Formula	Space group	experiment	Method	V/N [Å^3/atom]
germanium telluride (GeTe)	Imm2, #44	GeTe (Fm-3m): volume 27.27 Å³/atom (diffraction)	optB86b-vdW	27.2
Ba4N2HCl	R-3m, #166	-	r2SCAN+rVV10	25.4
WNiIr2	Cmcm, #63	-	DFT-PBEsol	13.5
Ti2AuC MAX phase	-	-	DFT-r2SCAN	13.8
TiAl4C4	R-3m	-	DFT-r2SCAN	10.4
Ga2S3	R-3m	Ga2S3 (Cc): volume 21.34 Å³/atom (294 K, diffraction)	r2SCAN+rVV10	18.9
SrCaICl3	P21, #4	-	r2SCAN+rVV10	28.9
MgRhAl2	P42/mnm, #136	-	DFT-PBE	18.0